Calculated properties

SrCaAu2Zn2 [P21/c, #14] (superlattice with 2/2 periodicity) was studied in HSE06, where its formation energy equals -0.56 eV per atom.
Within r2SCAN-L, LiMgYAg [F-43m] (1 + 1 superlattice) is found to have a density of states within about 0.4 eV of the Fermi energy of 0.829 states/eV per atom.
TiNbPt2Si2 [Pmc21] (1 + 1 superlattice) was studied in BEEF-vdW (remark: doubtful: it includes the strain energy of another functional's geometry), where its formation energy equals -0.86 eV per atom.
Within r2SCAN, TiTaCo [Fmmm, #69] is found to have a density of states within about 0.4 eV of the Fermi energy of 1.119 states/eV per atom.
Within r2SCAN, MgYCuAs2 [P3m1] is found to have a theoretical band gap of 0.50 eV.
Experimentally, Nb3Sb (Pm-3n) has a volume of 18.24 Å³/atom (diffraction). Within r2SCAN, Nb3Sb [Pm-3n] is found to have a volume of 18.4 Å^3/atom.
InGaP2 [P3m1, #156] (superlattice with 3/3 periodicity) was studied in GFN1-xTB (tight binding), where its Debye temperature from elastic wave velocities equals 314.5 K.
VFe2NiPt [P2/m] (1 + 1 superlattice) was studied in PBEsol (remark: doubtful), where its average distance between Pt and its 12 nearest neighbours equals 2.610 Å and its average distance between Ni and its 12 nearest neighbours equals 2.550 Å.